Simulation summary

C40 VSi2 [P6_422]
functional: HSE06+D3
magnetic moment: 0.13 μB/atom

B2 ZrCo [Pm-3m]
functional: BLYP
magnetic moment: 0.47 μB/atom

orthorhombic CrB
functional: PBE+D3
magnetic moment: 0.00 μB/atom

Ni
functional: RPBE
magnetic moment: 0.66 μB/atom
experiment: saturation moment per atom = 0.6 μB (bulk value)

B2 HfRu
functional: rev-vdW-DF2
magnetic moment: 0.00 μB/atom

orthorhombic LuFeO3
functional: DFT-LDA
magnetic moment: 0.20 μB/atom
experiment: saturation moment per atom = 0.0108 μB (orthoferrite, in a saturating field, weak ferromagnetic moment of canted antiferromagnet)

CsTi3Bi5 [P6/mmm]
functional: HSE06+D3
magnetic moment: 0.03 μB/atom

TiAu2 [I4/mmm]
functional: PBE+D3
remark: in its own antiferromagnetic order
magnetic moment: 0.00 μB/atom

Cr2GaC [P6_3/mmc]
functional: r²SCAN+D3
remark: in its own antiferromagnetic order
magnetic moment: 0.00 μB/atom

pyrite-type NiS2 [Pa-3]
functional: BEEF-vdW
remark: in its own antiferromagnetic order
magnetic moment: 0.00 μB/atom

NaCl-type UN
functional: PBE+D3
magnetic moment: 0.60 μB/atom

braunite (Mn7SiO12)
functional: revPBE
remark: in its own antiferromagnetic order
magnetic moment: 0.00 μB/atom

CeOs4P12 [Im-3]
functional: vdW-DF-cx
magnetic moment: 0.00 μB/atom

MnP-type CoP
functional: GGA-PBEsol
magnetic moment: 0.00 μB/atom

B2 RuGa
functional: revPBE+D3
magnetic moment: 0.00 μB/atom

9R-BaRuO3
functional: HSE
magnetic moment: 0.13 μB/atom
experiment: BaRuO3 (3C cubic perovskite, Pm-3m): saturation moment per atom = 0.16 μB

Pd2TiIn [Fm-3m]
functional: B3LYP
magnetic moment: 0.19 μB/atom

D03-ordered Fe3Al
functional: vdW-DF2
magnetic moment: 1.49 μB/atom
experiment: saturation moment per atom = 1.3 μB

C15 TaCo2 [Fd-3m]
functional: DFT-LDA
magnetic moment: 0.00 μB/atom

tetrahedrite Cu12Sb4S13
functional: vdW-DF-cx
magnetic moment: 0.00 μB/atom

rocksalt EuSe [Fm-3m]
functional: r²SCAN
magnetic moment: 3.50 μB/atom
experiment: saturation moment per atom = 3.5 μB (rock salt, 0 K, saturation magnetisation)

Cr3C2 [Pnma]
functional: GGA-PBE
magnetic moment: 0.00 μB/atom

Ni2TiIn [Fm-3m]
functional: HSE06+D3
magnetic moment: 0.17 μB/atom

BaNd2CuO5 [P4/mbm]
functional: BLYP
remark: in its own antiferromagnetic order; 4f moments left out
magnetic moment: 0.00 μB/atom

L21 Pd2HfGa
functional: DFT-LDA
magnetic moment: 0.00 μB/atom

Cr3B4 [Immm]
functional: DFT-LDA
magnetic moment: 0.00 μB/atom

L21 Co2MnSi
functional: MS2
magnetic moment: 1.25 μB/atom
experiment: saturation moment per atom = 1.25 μB (L2_1 Heusler)

Sr3Cr2O8 [R-3m]
functional: PBE0
magnetic moment: 0.15 μB/atom
experiment: Sr3Cr2O8 (monoclinic, orbitally ordered, C2/c): saturation moment per atom = 0.1515 μB (single crystal, in a saturating field, 1.5 K, pulsed high-field magnetisation)

Ni2TiAl [Fm-3m]
functional: revPBE
magnetic moment: 0.00 μB/atom

V5Si3 [I4/mcm]
functional: vdW-DF-cx
magnetic moment: 0.00 μB/atom

Ni2HfGa [Fm-3m]
functional: PBE+D3
magnetic moment: 0.00 μB/atom

L12 YPd3 [Pm-3m]
functional: vdW-DF3-opt2
magnetic moment: 0.00 μB/atom